Crystal, Space group, System, Method, Remark, Maximum local spin moment [μB], experiment
Co2WCrO8, P2, -, DFT-PBE, -, 1.841, -
Cs2Mn3N2Se, P6/mmm, -, DFT-PBE, not the ground state; doubtful, 3.348, -
Ni3Pt, Pm-3m, with the lattice vectors of Ni3Fe, DFT-PBEsol, -, 0.593, -
Na2PrTe2F, Cmmm, -, HSE03, -, 1.919, -
MgNiO2, R-3m, -, WC, -, 1.568, -
VMoS2Se2, P-6m2, -, r2SCAN+rVV10, -, 1.051, -
FePS3, C2/m, -, DFT (LDA), not the ground state, 3.241, "ordered moment 4.52 μB (monoclinic layered, single crystal, for Fe, 2 K, single-crystal neutron diffraction)"
Li4VH4, I4/m, -, DFT-r2SCAN, not the ground state, 1.772, -
BaCaFeNbO6, F-43m, -, revPBE, -, 3.822, -
Li3BiNi2O6, C2/m, -, PBE+U, -, 1.770, -
LaRh3Co3Sn4, P-6m2, -, DFT-PBE, -, 0.520, -
Cr2PbGeI2, -, two-dimensional (2D) nanosheet, DFT-PBEsol, -, 3.628, -